{"formula": "chalcopyrite cadmium tin arsenide", "xc": "BEEF-vdW", "bulk modulus B [GPa]": 44}
{"formula": "HoPO4", "sg": "I41/amd", "xc": "r2SCAN0", "remark": "4f levels left out", "calculated min. direct gap [eV]": 9.41}
{"formula": "α-KHF2", "sg": "I4/mcm", "xc": "DFT-HSE06", "cell volume per atom [Å³/atom]": 13.8, "expt.": "volume 13.68 Å³/atom (diffraction)"}
{"formula": "pyrope (Al2Mg3O12Si3)", "xc": "revPBE+D3", "heat of formation [eV atom⁻¹]": -2.85, "expt.": "formation enthalpy -6285 kJ/mol (pyrope, 298.15 K)"}
{"formula": "inverse spinel nickel ferrite", "sg": "Imma, orthorhombic", "xc": "r2SCAN+rVV10", "bulk modulus B [GPa]": 204, "expt.": "NiFe2O4 (Fd-3m): bulk modulus 198.2 GPa"}
{"formula": "Heusler Co2SiTi", "xc": "DFT-PBEsol", "heat of formation [eV atom⁻¹]": -0.73, "expt.": "formation enthalpy -245.6 kJ/mol (powder, 298 K, high-temperature direct synthesis calorimetry)"}
{"formula": "Pr2Te4O11", "sg": "C2/c", "xc": "r2SCAN0", "heat of formation [eV atom⁻¹]": -1.94}
{"formula": "CdCsSe3Tb", "sg": "Cmcm, orthorhombic", "xc": "BLYP", "cell volume per atom [Å³/atom]": 35.6, "expt.": "volume 31.23 Å³/atom (153 K, diffraction)"}
{"formula": "Heusler InNi2Ti", "xc": "PET-OMATPES (a learned potential that was trained on r2SCAN), at its own relaxed structure and not DFT's", "cell volume per atom [Å³/atom]": 14.0}
{"formula": "Mn3Sn", "sg": "P63/mmc, hexagonal", "xc": "vdW-DF-cx", "orientation-averaged shear modulus G [GPa]": 57.9, "Young's modulus of a randomly oriented polycrystal [GPa]": 151, "isotropic Poisson ratio ν": 0.307, "stiffness matrix element C11 [GPa]": 239, "stiffness matrix element C12 [GPa]": 96.5, "stiffness matrix element C13 [GPa]": 63.3, "expt.": "C13 18.1 GPa (hexagonal kagome, antiferromagnetic, single crystal, 300 K, resonant ultrasound spectroscopy)"}
{"formula": "iron aluminate spinel", "xc": "optB86b-vdW", "Fe spin moment [Bohr magnetons]": 3.14}
{"formula": "gallium tribromide", "sg": "P21/c, monoclinic", "xc": "B3LYP", "remark": "it relaxed far from the starting structure", "lattice parameter a [Å]": 13.186, "b-axis lattice constant [Å]": 9.596, "unit-cell edge length c [Å]": 17.904, "crystallographic angle β [degrees]": 110.50}